Calculated properties

With HSE06, we obtain for the point defect Sr<sub>Ba</sub><sup>×</sup> in rhombohedral Ba<sub>2</sub>SrV<sub>2</sub>O<sub>8</sub> (R-3m, #166) (26-atom host supercell) a calculated largest E<sub>g</sub> near the Fermi energy of 5.279 eV and a calculated gap between the highest occupied and lowest unoccupied levels of 5.279 eV. With HSE06, we obtain for orthorhombic ordered Sc<sub>0.25</sub>Ga<sub>0.5</sub>Al<sub>0.25</sub>N (Amm2, #38) a calculated largest E<sub>g</sub> near the Fermi energy of 3.666 eV and a calculated gap between the highest occupied and lowest unoccupied levels of 3.666 eV. Calculations on the point defect V<sub>Mn</sub><sup>×</sup> (site 1 of 2) in orthorhombic Rb<sub>2</sub>Mn<sub>3</sub>Se<sub>4</sub> (Ibam, #72) (36-atom host supercell) with HLE16 (remark: not the ground state) yield a calculated largest E<sub>g</sub> near the Fermi energy of 1.819 eV and a calculated gap between the highest occupied and lowest unoccupied levels of 0.000 eV. As measured, MgGeN2 (Pna21) has a band gap of 4.28 eV (film, optical transmittance). With GW (G₀W₀@r2SCAN), we obtain for orthorhombic MgGeN2 (Pna21) a calculated largest E<sub>g</sub> near the Fermi energy of 4.436 eV and a calculated gap between the highest occupied and lowest unoccupied levels of 4.436 eV.